VMnRuCo (F-43m, no. 216), copper substitutional on manganese (Cu_{Mn}), 1 in 8 / DFT (PBEsol) / electronic density of states near the Fermi level (within about 0.4 eV) 0.831 states/eV per atom / spin polarization P close to the Fermi level 37.62 % / total spin moment per cell 32.85 μ_B / largest on-site spin moment 3.051 μ_B
Bi3SbO7 (P-1, no. 2) / r2SCAN meta-GGA / calculated widest gap in the density of states around E_F 2.833 eV / calculated energy separation between the highest filled and lowest empty states 2.833 eV; vs experiment: band gap = 2.71 eV (powder, UV-vis diffuse reflectance)
HfV2O6 (C2/m, no. 12) / r2SCAN+rVV10 / largest on-site spin moment 0.796 μ_B
Ca2PtGe3 (P6/mmm, no. 191), gallium substitutional on germanium (Ga_{Ge}), 1 in 12 / HSE06 hybrid DFT (remark: doubtful: it includes the strain energy of another functional's geometry) / substitution energy 0.16 eV
ordered W0.5Mo0.5, (111) slab, about 7 Å thick, with Ru for the outermost W / r2SCAN meta-GGA / electronic density of states near the Fermi level (within about 0.2 eV) 1.147 states/eV per atom
RhBi4(110) (P4/nbm, no. 125), 13.3 Å film / r2SCAN+SOC (remark: doubtful) / electronic density of states near the Fermi level (within about 0.2 eV) 0.518 states/eV per atom
CdSnAsSb (Cc) / DFT (PBEsol) / arithmetic mean of the Voigt and Reuss shear moduli 20.08 GPa / polycrystalline Young's modulus (Hill) 52.91 GPa / VRH Poisson's ratio 0.318 / polycrystalline longitudinal elastic wave velocity v_l 3.618 km s⁻¹ / v_t (polycrystal) 1.871 km s⁻¹ / Debye temperature derived from elastic moduli 198.6 K
RbC2N2I3 (Pmmn, no. 59), neutral nitrogen-site vacancy (V_{N}), 32-atom cell / PBEsol+SOC / total spin moment per cell 0.958 μ_B / maximum magnitude of the site-projected orbital moment 0.029 μ_B
YAuSi (P-62m), (10-10) surface, 6.0 Å film / r2SCAN+rVV10+SOC (remark: doubtful: it includes the strain energy of another functional's geometry) / surface energy 1.85 J/m²
Sc2PdSi2(100) (P4/mbm, no. 127), 9.5 Å film / DFT-LDA (remark: doubtful: it includes the strain energy of another functional's geometry) / surface energy 1.97 J/m²
Cd4ZnS3Se2 (Cm), (010) surface, 6.2 Å film / HSE06 hybrid DFT / average nearest-neighbour interatomic distance 2.446 Å / film thickness (nucleus to nucleus) 4.661 Å / minimum interatomic distance 2.270 Å
Ni4Cu3Zn (I4/mmm) / HSEsol / electronic density of states near the Fermi level (within about 0.4 eV) 0.471 states/eV per atom